With HSE06, we obtain for CsK3F4 (C2/m) a volume of 21.5 Å³ per atom.

Calculations on RuGe4P4 (P1) with r²SCAN yield a volume of 18.1 Å³ per atom.

With r²SCAN+rVV10, we obtain for CsGaGeTe4 (C2) a volume of 38.2 Å³ per atom.

With r²SCAN+rVV10, we obtain for BaFeGaO4 (C2) a volume of 15.8 Å³ per atom.

Calculations on Mg2ZnN2 (P6_3/mmc) with r²SCANh yield a volume of 12.1 Å³ per atom.

Calculations on NaBe4N3 (P4/mmm) with r²SCAN yield a volume of 8.2 Å³ per atom.

With PBE, we obtain for Mo3NiB3 (Cmcm) a volume of 10.4 Å³ per atom.

Calculations on FePa2O6 (P4_2/mnm) with r²SCAN+U yield a volume of 14.3 Å³ per atom.

With r²SCAN+rVV10, we obtain for CsRh3S4 (P6/mmm) a volume of 24.3 Å³ per atom.

With r²SCAN+rVV10, we obtain for Au3NbTe4 (P-3m1) a volume of 25.3 Å³ per atom.

Calculations on LiAlVO3 (C2) with r²SCAN yield a volume of 8.5 Å³ per atom.

Calculations on V3Ni (Pm-3n) with r²SCAN yield a volume of 12.5 Å³ per atom.

Calculations on W2ReTe3 (Pm) with r²SCAN+rVV10 yield a volume of 27.2 Å³ per atom.

With r²SCAN, we obtain for HgSiO2 (Fd-3m) a volume of 13.6 Å³ per atom.

With r²SCAN+rVV10, we obtain for RbMn2AsTe (I4mm) a volume of 27.1 Å³ per atom.

With r²SCAN, we obtain for Ir2SbAsTe2 (P2_1) a volume of 21.2 Å³ per atom.

Calculations on LiMnP (Pnma) with HSE06 yield a volume of 16.1 Å³ per atom.

Calculations on BaCd2Sn2 (I4/mmm) with r²SCAN yield a volume of 29.4 Å³ per atom.

With r²SCAN+U, we obtain for FeZrBr6 (C2/c) a volume of 31.7 Å³ per atom.

Calculations on BeCN2 (Pmc21) with r²SCAN yield a volume of 6.1 Å³ per atom.

Calculations on Cd3V2O8 (P-1) with r²SCAN yield a volume of 13.2 Å³ per atom.

With r²SCAN+U, we obtain for CrTcO4 (P2_1/c) a volume of 10.4 Å³ per atom.

Calculations on VF4 (P2_1/c) with r²SCAN yield a volume of 12.8 Å³ per atom. Experimentally, it has a volume of 12.83 Å³/atom (diffraction).

With r²SCAN, we obtain for KRhIrSb2 (P4/nmm) a volume of 25.3 Å³ per atom.